Computed values

With MVS, we obtain for α-SnO a mean density of states in a window of roughly ±0.2 eV centred on EF of 0.044 states/eV per atom.

Calculations on SrCuTe2 (space group Cmcm) with N12 yield a mean density of states in a window of roughly ±0.2 eV centred on EF of 0.162 states/eV per atom.

With SCAN, we obtain for Zr₅Cu₃ (space group P4/mmm) a mean density of states in a window of roughly ±0.2 eV centred on EF of 0.806 states/eV per atom.

Calculations on In₂Al₂N₃Sb (space group R3m) with GGA-PBEsol yield a mean density of states in a window of roughly ±0.2 eV centred on EF of 0.183 states/eV per atom.

When Zr2SnC (P63/mmc) is measured, the Young's modulus is 178 GPa (211 MAX phase). Calculations on Zr₂SnC MAX phase (space group P6₃/mmc) with HSE yield a mean density of states in a window of roughly ±0.2 eV centred on EF of 0.307 states/eV per atom, a polycrystalline shear modulus in the Voigt-Reuss-Hill approximation of 91.68 GPa, a Young's modulus (Voigt–Reuss–Hill average) of 226.1 GPa, a c11 of 250.4 GPa, a c12 of 77.99 GPa and a c13 of 88.78 GPa.

With BLYP, we obtain for PtCu₅Al₄ (space group P3m1) (biaxial ε∥ = -1.2%, (0001) plane) (remark: doubtful) a mean density of states in a window of roughly ±0.2 eV centred on EF of 0.287 states/eV per atom.

In experiments on unstrained FeGe2 (I4/mcm), the ordered moment is 1.2 μB (for Fe). Calculations on FeGe2 (space group I4/mcm) (+4.5% shear strain between [110] and [001]) with LDA yield a mean density of states in a window of roughly ±0.2 eV centred on EF of 0.598 states/eV per atom, a spin polarisation near the Fermi level of -35.35 % and a largest local spin magnetic moment μ_spin of 1.039 Bohr magnetons.

With HSE, we obtain for ZrMo₂SiC₄ (space group P3m1) (biaxial ε∥ = +1%, (112̄0) plane) a mean density of states in a window of roughly ±0.2 eV centred on EF of 0.234 states/eV per atom.

With r²SCAN, we obtain for Ni4CoAl5 (space group P4/mmm) (on the lattice of Ni4AgAl5) a mean density of states in a window of roughly ±0.2 eV centred on EF of 0.458 states/eV per atom.

Calculations on MgHf₂Pt₄Zn (space group R3̄m) with HSE yield a mean density of states in a window of roughly ±0.2 eV centred on EF of 0.394 states/eV per atom.

With GGA-PBEsol, we obtain for V₄RhPt (space group F4̄3m) (+3.6% (001) biaxial strain, out-of-plane dimension fixed) a mean density of states in a window of roughly ±0.2 eV centred on EF of 1.000 states/eV per atom, a strain energy of 46.94 meV per atom and a mean in-plane stress σ∥ (positive = tensile) of 14.74 GPa.

With GGA-PBEsol, we obtain for Y₂Pt₂In (space group P4/mbm) (remark: doubtful) a mean density of states in a window of roughly ±0.2 eV centred on EF of 0.528 states/eV per atom.